First-principles data

| compound | space group | system | theory | remark | result | measured |
|---|---|---|---|---|---|---|
| delafossite CuGaO2 | R-3m | -0.8% uniaxial strain along [0001] | DFT (r2SCAN) | - | calculated band gap 1.35 eV | unstrained CuGaO2 (R-3m): band gap = 2.55 eV (powder, optical absorption) |
| HgSnS2 | P4/mmm | - | rVV10 | - | average DOS within approximately ±0.4 eV of the Fermi level 0.245 states/eV per atom; polycrystalline shear modulus in the Voigt-Reuss-Hill approximation 23.24 GPa; VRH Young's modulus 61.75 GPa; max. Γ phonon freq. (computed cell) 213.0 1/cm; VRH Poisson's ratio 0.329 | - |
| tetragonal TiIrCoGe | #119 | - | DFT-PBEsol | - | volume 13.1 Å3/atom | - |
| c-Zr3N4 | I-43d | -0.5% biaxial strain in the (110) plane | DFT (r2SCAN) | without LO-TO splitting | maximum zone-center phonon frequency (no LO-TO splitting) 679 1/cm | - |